How well do first-principles methods describe TlHgAs3S6 (P21/c)?

Volume: experiment: 24.63 Å³/atom (diffraction) | calculated: r2SCAN+rVV10 24.88 Å³/atom; r²SCAN 26.37 Å³/atom
Density: experiment: 5.036 g/cm³ (simonite, calculated from the unit cell, X-ray) | calculated: r²SCAN 4.71 g/cm³; r2SCAN+rVV10 4.99 g/cm³